Computed values

PBE predicts that AlN2Nb(11-20) surface (space group R-3m, #166) (film 8.6 angstroms in thickness) has a theoretical band gap of 0.0 eV.
r²SCAN predicts that fcc thorium(110) surface (film 8.8 angstroms in thickness) has a theoretical band gap of 0.0 eV. Measurements on bulk Th (Fm-3m) find a band gap of 0 eV (a metal, no gap).
PBE predicts that the (100) surface of SnSiO4 (space group P-421m) (9.1 Å film) has a theoretical band gap of 1.8 eV.
LDA predicts that GeSi3 (space group C2/m, #12) has a theoretical band gap of 0.4 eV.
PBE predicts that an atomically thin sheet of Hf2S5Se3Sn2 (space group Cm, #8) (thickness 1 layer) (remark: doubtful: the gap is so narrow that the bands may be crossed or inverted) has a theoretical band gap of 0.1 eV.
PBEsol0 gives GeO4Si (space group P21/c, #14) a theoretical band gap of 4.3 eV.
PBE gives HfN2W(11-20) surface (space group P-6m2, #187) (film 5.5 angstroms in thickness) a theoretical band gap of 0.0 eV.
HSE06 gives rock-salt zinc oxide a theoretical band gap of 2.4 eV. When ZnO (phase not stated) is measured, the band gap is 3.37 eV (intrinsic ZnO).
PBE+U gives CrO6Re (space group P4/mmm, #123) (remark: doubtful) a theoretical band gap of 0.0 eV.
PBEsol0 gives thortveitite (scandium disilicate) (space group C2/m, #12) a theoretical band gap of 7.2 eV.
PBEsol predicts that HgMg3S2Te2 (space group P1, #1) has a theoretical band gap of 0.8 eV.
AM05 predicts that Ba2BiTaO6 (space group C2/m) has a theoretical band gap of 2.4 eV. Measurements on Ba2BiTaO6 (R-3) find a band gap of 3.2 eV (film, 40 nm, optical absorption).